Crystal & Space group & Case & experiment & Theory & Remark & Result \\
\hline
BiRu₄Zr₂Sc & No. 139 & - & - & RPBE & - & N adsorption energy (RPBE) -1.21 eV \\
Ti₆Mg₂₂O₂₇ & No. 10 & - & - & HSE06 & - & calculated Eg (direct) 1.34 eV \\
Sr₃As₂O & No. 127 & - & - & r²SCAN+rVV10 & - & density 4.97 g/cm^3; energy relative to competing phases 40 meV per atom; energy of cohesion 4.30 eV atom⁻¹ \\
La₃N₂ & No. 70 & - & - & r²SCAN+rVV10 & - & magnetic moment 0.3 μ_B/atom \\
MgPH & No. 5 & carriers: holes & - & HSE06 with spin-orbit coupling where it matters, averaged at 300 K, over all directions & - & direction-averaged hole mass from HSE06 1.01 m_e \\
MoCrGaO₆ & No. 102 & - & - & r²SCAN+U & - & density 5.60 g/cm^3; energy relative to competing phases 45 meV per atom \\
CuZrSb & No. 216 & - & - & r²SCAN & - & bulk elastic modulus 107 GPa \\
PbPd₅RhMg₅ & No. 123 & - & - & r²SCAN & - & enthalpy of formation -0.6 eV atom⁻¹ \\
InPdSe₂ & No. 166 & - & - & r²SCAN & - & density 7.54 g/cm^3; energy relative to competing phases 153 meV per atom; energy of cohesion 3.31 eV atom⁻¹; N(EF) 0.52 per eV per atom \\
IrMoB & No. 62 & - & - & r²SCAN & - & bulk elastic modulus 326 GPa \\
InLaS₂ & No. 194 & (0001) facet & - & r²SCAN+rVV10 & - & surface energy 0.2 J m-2 \\
ZnBeGe₂As₄ & No. 112 & - & - & r²SCAN & - & volume per atom 21 A^3/atom \\
AlGaSe₃ & No. 36 & - & - & r²SCAN+rVV10 & - & density 4.84 g/cm^3; energy relative to competing phases 16 meV per atom; energy of cohesion 3.80 eV atom⁻¹ \\
GaRhTi₆ & No. 187 & V_Ga⁰, under gallium-rich conditions & - & r²SCAN & - & E_f 3.5 eV \\
Ta₃Ca₂KO₁₀ & No. 2 & - & - & r²SCAN & - & enthalpy of formation -3.2 eV atom⁻¹ \\
Na4Cu2SbP & Amm2 & - & - & DD-r²SCANH with spin-orbit coupling & - & calculated bandgap energy 1.3 eV \\
In₂₆WLiP₂₆ & No. 216 & - & - & r²SCAN & - & density 4.73 g/cm^3; energy relative to competing phases 161 meV per atom; energy of cohesion 3.18 eV atom⁻¹ \\
WTi₄Sc₃N₈ & No. 166 & - & - & r²SCAN & - & bulk elastic modulus 275 GPa \\
Be2Si2As3P & C2 & - & - & HSE06 & - & calculated Eg (direct) 1.67 eV \\
V₂O₅ (vanadium pentoxide) & No. 11 & - & - & r²SCAN+rVV10 & - & rigidity modulus 28 GPa; Young's modulus of elasticity 71 GPa \\
Rh₆Pt₃Se₁₆ & No. 10 & (101) facet & - & r²SCAN+rVV10 & - & surface energy 0.6 J m-2 \\
V₂IrAlO₈ & No. 35 & - & - & r²SCAN+U & - & magnetic moment 0.0 μ_B/atom \\
BaFe₂P₄O₁₄ & No. 2 & - & volume 13.36 Å³/atom (295 K, diffraction) & HSE06 & - & volume per atom 14 A^3/atom \\
Sn₇Ge₁₅IrSbO₄₈ & No. 1 & - & - & r²SCANh & - & enthalpy of formation -1.7 eV atom⁻¹ \\
Sr₃VO₈As & No. 146 & - & - & r²SCAN & - & volume per atom 14 A^3/atom \\
FeSi-type ruthenium monosilicide & - & - & - & r²SCAN & - & volume per atom 13 A^3/atom \\
SnNi₂NaTe₂ & No. 194 & - & - & r²SCAN & the magnetic order is undecided & magnetic moment 0.0 μ_B/atom \\
Co₃MnVSi & No. 160 & (022̄1) facet & - & r²SCAN & - & surface energy 2.4 J m-2 \\
AlPt₅Th & No. 123 & - & - & r²SCAN & - & magnetic moment 0.0 μ_B/atom \\
Sn₃ZnO₇ & No. 173 & - & - & r²SCAN & - & density 6.76 g/cm^3; energy of cohesion 4.55 eV atom⁻¹ \\
Hf3Zr2Nb3N8 & Im-3m & - & - & r²SCAN & - & density 10.09 g/cm^3; energy relative to competing phases 105 meV per atom; energy of cohesion 7.13 eV atom⁻¹; N(EF) 0.34 per eV per atom \\
WMo3N4 & P63mc & - & - & PBEsol & - & density 11.11 g/cm^3; energy relative to competing phases 36 meV per atom; N(EF) 0.38 per eV per atom \\